monoclinic InGaAl₂N₄ (C2/m) by G0W0+BSE → refractive index at λ = 589 nm from the Bethe–Salpeter equation 2.513
AlB$_{2}$N$_{3}$ (#44), at a pressure of 5 GPa by HSE06+BSE → refractive index at λ = 589 nm from the Bethe–Salpeter equation 2.177
MgZn$_{3}$O$_{4}$ (#65), ε = -2.4% along [100], all other strain components zero by HSE06+BSE → refractive index at λ = 589 nm from the Bethe–Salpeter equation 2.070
BeO (#136), ε$_{biax}$ = +2% in the (110) plane, all other strains zero by G0W0+BSE → refractive index at λ = 589 nm from the Bethe–Salpeter equation 1.708; vs experiment: unstrained BeO (hexagonal, P63mc): refractive index 1.72 (at 589 nm)
Mg$_{4}$HfSnO$_{8}$ (#216) by HSE06+BSE → refractive index at λ = 589 nm from the Bethe–Salpeter equation 1.960
La2Zr2O7 (C2/m) by G0W0+BSE → refractive index at λ = 589 nm from the Bethe–Salpeter equation 1.997
AlBN$_{2}$ (#115), at a pressure of 10 GPa by HSE06+BSE → refractive index at λ = 589 nm from the Bethe–Salpeter equation 2.240
zincblende MgTe, +2.4% biaxial strain parallel to (001) by HSE06+BSE → refractive index at λ = 589 nm from the Bethe–Salpeter equation 2.797
GaAl$_{3}$N$_{4}$ (#38), +2% [100] uniaxial strain by G0W0+BSE → refractive index at λ = 589 nm from the Bethe–Salpeter equation 2.251
ZnTa$_{2}$O$_{6}$ (#44) by HSE06+BSE → refractive index at λ = 589 nm from the Bethe–Salpeter equation 2.409
ilmenite-type MgSiO$_{3}$, +4.5% [0001] uniaxial strain by HSE06+BSE → refractive index at λ = 589 nm from the Bethe–Salpeter equation 1.780; vs experiment: unstrained MgSiO3 (enstatite): refractive index 1.65 (approximate average index)
MgB$_{2}$GeN$_{4}$ (#121), +2.4% [100] uniaxial strain by G0W0+BSE → refractive index at λ = 589 nm from the Bethe–Salpeter equation 2.283
PbHfO$_{3}$ (#160), -1.5% biaxial strain parallel to (0001) by HSE06+BSE → refractive index at λ = 589 nm from the Bethe–Salpeter equation 2.571
SrHOBr (#186) by HSE06+BSE → refractive index at λ = 589 nm from the Bethe–Salpeter equation 1.896
Tl$_{3}$NbO$_{4}$ (#44) by HSE06+BSE → refractive index at λ = 589 nm from the Bethe–Salpeter equation 2.547
BaSr$_{3}$Cl$_{8}$ (#221) by HSE06+BSE → refractive index at λ = 589 nm from the Bethe–Salpeter equation 1.867
cubic perovskite BaZrO$_{3}$, ε = +2% along [001], all other strain components zero by G0W0+BSE → refractive index at λ = 589 nm from the Bethe–Salpeter equation 2.241
HfGeO4 (I41/amd) by HSE06+BSE → refractive index at λ = 589 nm from the Bethe–Salpeter equation 2.058
Sn$_{2}$SiGeO$_{8}$ (#119) by HSE06+BSE → refractive index at λ = 589 nm from the Bethe–Salpeter equation 1.996
Sr$_{3}$SSe$_{2}$ (#164), +1% [1$\bar{1}$00] uniaxial strain by HSE06+BSE → refractive index at λ = 589 nm from the Bethe–Salpeter equation 2.468
YLuO3 (Pnma), +1.5% biaxial strain in the (001) plane by HSE06+BSE → refractive index at λ = 589 nm from the Bethe–Salpeter equation 2.085
FrKI$_{2}$ (#166), +3% biaxial strain parallel to (0001) by HSE06+BSE → refractive index at λ = 589 nm from the Bethe–Salpeter equation 1.934
SrIn$_{2}$O$_{4}$ (#62) by HSE06+BSE → refractive index at λ = 589 nm from the Bethe–Salpeter equation 2.136
ZnSiN$_{2}$ (#166), +0.5% [11$\bar{2}$0] uniaxial strain by HSE06+BSE → refractive index at λ = 589 nm from the Bethe–Salpeter equation 2.527; vs experiment: ZnSiN2 (Pna21): refractive index 2.18 (film, at 676.4 nm, in the basal plane, TM guided mode, assumed to be n_y)
rhombohedral LaAlO3 (R-3c), +1.6% uniaxial strain along [0001], other dimensions held by HSE06+BSE → refractive index at λ = 589 nm from the Bethe–Salpeter equation 2.153; vs experiment: unstrained LaAlO3 (R-3c): refractive index 2 (at 1240 nm, spectroscopic ellipsometry)
LiI (#164) by HSE06+BSE → refractive index at λ = 589 nm from the Bethe–Salpeter equation 2.041; vs experiment: LiI (Fm-3m): refractive index 1.955 (at 589 nm, 298 K)
AlN (Fm-3m), -3% biaxial strain in the (110) plane by G0W0+BSE → refractive index at λ = 589 nm from the Bethe–Salpeter equation 2.316; vs experiment: unstrained AlN (phase not stated): refractive index 2.2 (single crystal, approximate, nearly constant over 400-600 nm)
MgO (#225), -1% [001] uniaxial strain by G0W0+BSE → refractive index at λ = 589 nm from the Bethe–Salpeter equation 1.748; vs experiment: unstrained MgO (Fm-3m): refractive index 1.74 (mean index)
LiAgAl2S4 (I-4) by HSE06+BSE → refractive index at λ = 589 nm from the Bethe–Salpeter equation 2.341
MgZnSe$_{2}$ (#31) by HSE06+BSE → refractive index at λ = 589 nm from the Bethe–Salpeter equation 2.633
MgZnO$_{2}$ (#59) by HSE06+BSE → refractive index at λ = 589 nm from the Bethe–Salpeter equation 1.980
γ-TeO2 (P212121), -2.4% uniaxial strain along [100] by HSE06+BSE → refractive index at λ = 589 nm from the Bethe–Salpeter equation 2.431; vs experiment: unstrained TeO2 (phase not stated): refractive index 2.35 (visible)